First-principles data

We ran DFT-PBE on the (100) face of Cr3B4 in No. 71 (7.2 Å film) (remark: doubtful) and found that its theoretical band gap is 0.0 eV. Experimentally, bulk Cr3B4 (Immm) has a band gap of 0 eV (metallic, no gap).

When indium(II) telluride (InTe) in No. 194 is calculated with DFT (LDA) (remark: doubtful: the gap is so narrow that the bands may be crossed or inverted), the theoretical band gap is 0.1 eV. As measured, InTe (P63/mmc) has a band gap of 2.1 eV (film, 1 layer, scanning tunnelling spectroscopy).

When PtRbCsI6 in No. 216 is calculated with DFT-HSE06, the theoretical band gap is 1.2 eV.

When scheelite-type LuVO4 in I41/a is calculated with HSEsol, the theoretical band gap is 4.1 eV. In experiments on LuVO4 (I41/amd), the band gap is 3.87 eV (luminescence excitation spectra).

We ran DFT-PBEsol on the (110) face of zinc-blende gallium monophosphide in No. 216 (7.7 Å film) and found that its theoretical band gap is 1.1 eV. Experiment gives GaP (F-43m) a band gap of 2.24 eV (p-type).

We ran PBE0@PBE on an isolated sheet of Bi2Sb2SeSTe4 in No. 8 (3 layers) and found that its theoretical band gap is 0.8 eV.

When the (100) face of ordered ZnS0.8Te0.2 in No. 119 (5.9 Å film) is calculated with r2SCAN+D3(BJ) (remark: doubtful: the cells may differ in a second way, such as a distortion that only some of them made, so their differences needn't come from the stated change), the theoretical band gap is 1.6 eV.

We ran GLLB-SC on an isolated sheet of GaAl3Te2SeS and found that its theoretical band gap is 2.8 eV.

When an isolated sheet of stage-2 lithiated graphite (LiC12) (2 layers) is calculated with DFT (LDA), the theoretical band gap is 0.0 eV. Experimentally, bulk LiC12 (P6/mmm) has a band gap of 0 eV (a metal, no gap).

When the (001) face of Ta3Ge4Si2 in No. 5 (20.0 Å film) is calculated with DFT (LDA), the theoretical band gap is 0.0 eV.

When the (110) face of cubic titanium(IV) carbide (4.6 Å film) is calculated with DFT-PBEsol, the theoretical band gap is 0.0 eV.

When diamond cubic Si in Fd-3m is calculated with HSE06@PBE, the theoretical band gap is 1.1 eV. As measured, it has a band gap of 1.1 eV (diamond cubic).